DFT results

Q: What does GW (G0W0@PBE) give for ordered Zr$_{0.25}$Ti$_{0.75}$O$_2$ in P2/m, monoclinic?
A: The calculated band gap is 3.39 eV.

Q: What does HSEsol give for AgBiO$_2$ in R-3m, rhombohedral?
A: The calculated band gap is 1.84 eV.

Task: estimate the WC result for cubic LAO.
Answer: calculated band gap 3.41 eV
As measured, LaAlO3 (phase not stated) has a band gap of 5.8 eV.

Task: estimate the DFT (PBE) result for N$_3$NbTaZr in C2/c, monoclinic (+1% axial strain along [001] at fixed cross-section).
Answer: calculated band gap 0.00 eV

Task: estimate the hybrid DFT (HSE06) result for ordered In$_{0.5}$AlGa$_{0.5}$O$_3$ in R3, rhombohedral (ε$_{biax}$ = +1% in the (0001) plane).
Answer: calculated band gap 4.39 eV

Task: estimate the DFT (PBE) result for rock-salt CaSe in Fm-3m.
Answer: calculated band gap 2.08 eV
In experiments on CaSe (Fm-3m), the band gap is 3.85 eV.

Q: What does DFT-LDA give for AgCu$_2$Sn in Pm, monoclinic (-1.6% [010] uniaxial strain)?
A: The calculated band gap is 0.00 eV.

Q: What does DFT-LDA give for LiNbO3-type magnesium metastannate (at 5 GPa)?
A: The calculated band gap is 2.68 eV.
In experiments on MgSnO3 (phase not stated), the optical gap is 3.38 eV (film, direct allowed, spray-deposited from 1:1 Mg:Sn solution, annealed at 500 C, Tauc plot).

Task: estimate the rev-vdW-DF2 result for PbSnCSe in R3m (on the lattice of PbSnCS).
Answer: calculated band gap 0.00 eV

Q: What does DFT (PBEsol) give for CGe$_4$Si$_5$ in Imm2, orthorhombic (+1.5% equibiaxial strain in (001), other strain components zero)?
A: The calculated band gap is 0.00 eV.

Q: What does PBE+D3(BJ) give for InSe$_4$V in Pmn2$_1$, orthorhombic (ε$_{biax}$ = +1.6% in the (001) plane)?
A: The calculated band gap is 0.00 eV.

Q: What does PBE+rVV10L give for KCo2SbAs in I4mm (-1.5% uniaxial strain along [001])?
A: The calculated band gap is 0.00 eV.